Boltzmann equation in r2SCAN run on Ba2YTaO6 [I4/m], temperature: 300 finished: mean lattice thermal conductivity in r2SCAN at 300 K = 1.73 W/(m K), lattice thermal conductivity in its worst direction at 300 K by the Boltzmann equation in r2SCAN = 1.66 W/(m K), ratio of the best direction's lattice thermal conductivity to the worst's at 300 K by the Boltzmann equation in r2SCAN = 1.12, mean width of the phonons, as a share of their frequency, at 300 K by the Boltzmann equation in r2SCAN = 7.0 %, share of the lattice thermal conductivity that is tunnelling between modes at 300 K by the Boltzmann equation in r2SCAN = 27 %
Boltzmann equation in r2SCAN run on Al3Tl4Ge3O12Br [P-43n], temperature: 300 finished: mean lattice thermal conductivity in r2SCAN at 300 K = 0.83 W/(m K), lattice thermal conductivity in its worst direction at 300 K by the Boltzmann equation in r2SCAN = 0.83 W/(m K), ratio of the best direction's lattice thermal conductivity to the worst's at 300 K by the Boltzmann equation in r2SCAN = 1.00, mean width of the phonons, as a share of their frequency, at 300 K by the Boltzmann equation in r2SCAN = 5.4 %, share of the lattice thermal conductivity that is tunnelling between modes at 300 K by the Boltzmann equation in r2SCAN = 52 %
Boltzmann equation in r2SCAN run on beta-TaON [P21/c], temperature: 300 finished: mean lattice thermal conductivity in r2SCAN at 300 K = 24.1 W/(m K), lattice thermal conductivity in its worst direction at 300 K by the Boltzmann equation in r2SCAN = 22.81 W/(m K), ratio of the best direction's lattice thermal conductivity to the worst's at 300 K by the Boltzmann equation in r2SCAN = 1.09, mean width of the phonons, as a share of their frequency, at 300 K by the Boltzmann equation in r2SCAN = 0.9 %, share of the lattice thermal conductivity that is tunnelling between modes at 300 K by the Boltzmann equation in r2SCAN = 1 %
Boltzmann equation in r2SCAN run on AuRhO2 [P63/mmc], temperature: 300 finished: mean lattice thermal conductivity in r2SCAN at 300 K = 74.0 W/(m K)
Boltzmann equation in r2SCAN run on Rb3SbO3 [P2_13], temperature: 300 finished: mean lattice thermal conductivity in r2SCAN at 300 K = 0.71 W/(m K), lattice thermal conductivity in its worst direction at 300 K by the Boltzmann equation in r2SCAN = 0.71 W/(m K), ratio of the best direction's lattice thermal conductivity to the worst's at 300 K by the Boltzmann equation in r2SCAN = 1.00, mean width of the phonons, as a share of their frequency, at 300 K by the Boltzmann equation in r2SCAN = 5.5 %, share of the lattice thermal conductivity that is tunnelling between modes at 300 K by the Boltzmann equation in r2SCAN = 29 %
Boltzmann equation in r2SCAN run on PtO2 (platinum oxide) [C2/m], temperature: 300 finished: mean lattice thermal conductivity in r2SCAN at 300 K = 69.6 W/(m K)
Boltzmann equation in r2SCAN run on NaLiTa2O4 (sodium lithium tantalum oxide) [R3m], temperature: 300 finished: mean lattice thermal conductivity in r2SCAN at 300 K = 24.2 W/(m K)
Boltzmann equation in r2SCAN run on Ir2S3 (iridium sulfide) [Pbcn] finished: mean lattice thermal conductivity in r2SCAN at 300 K = 27.8 W/(m K)
Boltzmann equation in r2SCAN run on Rh2O3(II), temperature: 300 finished: mean lattice thermal conductivity in r2SCAN at 300 K = 48.0 W/(m K), lattice thermal conductivity in its worst direction at 300 K by the Boltzmann equation in r2SCAN = 43.44 W/(m K), ratio of the best direction's lattice thermal conductivity to the worst's at 300 K by the Boltzmann equation in r2SCAN = 1.18, mean width of the phonons, as a share of their frequency, at 300 K by the Boltzmann equation in r2SCAN = 0.4 %, share of the lattice thermal conductivity that is tunnelling between modes at 300 K by the Boltzmann equation in r2SCAN = 1 %
Boltzmann equation in r2SCAN run on delafossite CuRhO2 [R-3m], temperature: 300 finished: mean lattice thermal conductivity in r2SCAN at 300 K = 77.0 W/(m K), lattice thermal conductivity in its worst direction at 300 K by the Boltzmann equation in r2SCAN = 76.54 W/(m K), ratio of the best direction's lattice thermal conductivity to the worst's at 300 K by the Boltzmann equation in r2SCAN = 1.02, mean width of the phonons, as a share of their frequency, at 300 K by the Boltzmann equation in r2SCAN = 0.5 %, share of the lattice thermal conductivity that is tunnelling between modes at 300 K by the Boltzmann equation in r2SCAN = 0.0 %
Boltzmann equation in r2SCAN run on Cs2VSbO6 [P21/m], temperature: 300 finished: mean lattice thermal conductivity in r2SCAN at 300 K = 1.11 W/(m K)
Boltzmann equation in r2SCAN run on GaCsOCl2 [Pbcm], temperature: 300 finished: mean lattice thermal conductivity in r2SCAN at 300 K = 0.84 W/(m K)
Boltzmann equation in r2SCAN run on CdZnC2O6 [P-1], temperature: 300 finished: mean lattice thermal conductivity in r2SCAN at 300 K = 2.2 W/(m K), lattice thermal conductivity in its worst direction at 300 K by the Boltzmann equation in r2SCAN = 1.94 W/(m K), ratio of the best direction's lattice thermal conductivity to the worst's at 300 K by the Boltzmann equation in r2SCAN = 1.27, mean width of the phonons, as a share of their frequency, in r2SCAN at 300 K = 3.7 %, share of the lattice thermal conductivity that is tunnelling between modes at 300 K by the Boltzmann equation in r2SCAN = 24 %
Boltzmann equation in r2SCAN run on MgTa2O6 (magnesium tantalum oxide) [P4_2/mnm], temperature: 300 finished: mean lattice thermal conductivity in r2SCAN at 300 K = 6 W/(m K), mean width of the phonons, as a share of their frequency, at 300 K by the Boltzmann equation in r2SCAN = 3.0 %, share of the lattice thermal conductivity that is tunnelling between modes at 300 K by the Boltzmann equation in r2SCAN = 9 %
Boltzmann equation in r2SCAN run on NaLuO2 (sodium lutetium oxide) [R-3m], temperature: 300 finished: mean lattice thermal conductivity in r2SCAN at 300 K = 10.9 W/(m K)
Boltzmann equation in r2SCAN run on LiRaF3 (lithium radium fluoride) [Pm-3m], temperature: 300 finished: mean lattice thermal conductivity in r2SCAN at 300 K = 2.64 W/(m K)
Boltzmann equation in r2SCAN run on ZnYPS [P3m1], temperature: 300 finished: mean lattice thermal conductivity in r2SCAN at 300 K = 8.3 W/(m K), lattice thermal conductivity in its worst direction at 300 K by the Boltzmann equation in r2SCAN = 7.53 W/(m K), ratio of the best direction's lattice thermal conductivity to the worst's at 300 K by the Boltzmann equation in r2SCAN = 1.14, mean width of the phonons, as a share of their frequency, at 300 K by the Boltzmann equation in r2SCAN = 1.8 %, share of the lattice thermal conductivity that is tunnelling between modes at 300 K by the Boltzmann equation in r2SCAN = 1 %
Boltzmann equation in r2SCAN run on Sr2LaTaO6 (strontium lanthanum tantalum oxide) [P2_1/c], temperature: 300 finished: mean lattice thermal conductivity in r2SCAN at 300 K = 1.79 W/(m K), lattice thermal conductivity in its worst direction at 300 K by the Boltzmann equation in r2SCAN = 1.70 W/(m K), ratio of the best direction's lattice thermal conductivity to the worst's at 300 K by the Boltzmann equation in r2SCAN = 1.14, mean width of the phonons, as a share of their frequency, at 300 K by the Boltzmann equation in r2SCAN = 5.0 %, share of the lattice thermal conductivity that is tunnelling between modes at 300 K by the Boltzmann equation in r2SCAN = 30 %
Boltzmann equation in r2SCAN run on B3 ZnO finished: mean lattice thermal conductivity in r2SCAN at 300 K = 52.98 W/(m K) [expt.: ZnO (P63mc): thermal conductivity 0.6 W/(cm K)]
Boltzmann equation in r2SCAN run on FrB3O5 [P2_12_12_1], temperature: 300 finished: mean lattice thermal conductivity in r2SCAN at 300 K = 1.2 W/(m K), lattice thermal conductivity in its worst direction at 300 K by the Boltzmann equation in r2SCAN = 0.85 W/(m K), ratio of the best direction's lattice thermal conductivity to the worst's at 300 K by the Boltzmann equation in r2SCAN = 2.07, mean width of the phonons, as a share of their frequency, at 300 K by the Boltzmann equation in r2SCAN = 4.4 %, share of the lattice thermal conductivity that is tunnelling between modes at 300 K by the Boltzmann equation in r2SCAN = 30 %
Boltzmann equation in r2SCAN run on chalcopyrite CuGaS2 [I-42d], temperature: 300 finished: mean lattice thermal conductivity in r2SCAN at 300 K = 11.0 W/(m K), lattice thermal conductivity in its worst direction at 300 K by the Boltzmann equation in r2SCAN = 10.55 W/(m K), ratio of the best direction's lattice thermal conductivity to the worst's at 300 K by the Boltzmann equation in r2SCAN = 1.14, mean width of the phonons, as a share of their frequency, at 300 K by the Boltzmann equation in r2SCAN = 2.8 %, share of the lattice thermal conductivity that is tunnelling between modes at 300 K by the Boltzmann equation in r2SCAN = 2 % [expt.: thermal conductivity 9.3 W/(m K) (295 K)]
Boltzmann equation in r2SCAN run on hexagonal BiPO4 [P3_121], temperature: 300 finished: mean lattice thermal conductivity in r2SCAN at 300 K = 1.43 W/(m K), lattice thermal conductivity in its worst direction at 300 K by the Boltzmann equation in r2SCAN = 1.08 W/(m K), ratio of the best direction's lattice thermal conductivity to the worst's at 300 K by the Boltzmann equation in r2SCAN = 1.96, mean width of the phonons, as a share of their frequency, at 300 K by the Boltzmann equation in r2SCAN = 4.1 %, share of the lattice thermal conductivity that is tunnelling between modes at 300 K by the Boltzmann equation in r2SCAN = 22 %
Boltzmann equation in r2SCAN run on TiPN3 [Cc], temperature: 300 finished: mean lattice thermal conductivity in r2SCAN at 300 K = 23.3 W/(m K), lattice thermal conductivity in its worst direction at 300 K by the Boltzmann equation in r2SCAN = 17.27 W/(m K), ratio of the best direction's lattice thermal conductivity to the worst's at 300 K by the Boltzmann equation in r2SCAN = 1.87, mean width of the phonons, as a share of their frequency, at 300 K by the Boltzmann equation in r2SCAN = 0.8 %, share of the lattice thermal conductivity that is tunnelling between modes at 300 K by the Boltzmann equation in r2SCAN = 1 %
Boltzmann equation in r2SCAN run on Th2CO2 [P-3m1], temperature: 300 finished: mean lattice thermal conductivity in r2SCAN at 300 K = 6.66 W/(m K), lattice thermal conductivity in its worst direction at 300 K by the Boltzmann equation in r2SCAN = 6.59 W/(m K), ratio of the best direction's lattice thermal conductivity to the worst's at 300 K by the Boltzmann equation in r2SCAN = 1.02, mean width of the phonons, as a share of their frequency, in r2SCAN at 300 K = 2.5 %, share of the lattice thermal conductivity that is tunnelling between modes at 300 K by the Boltzmann equation in r2SCAN = 4 %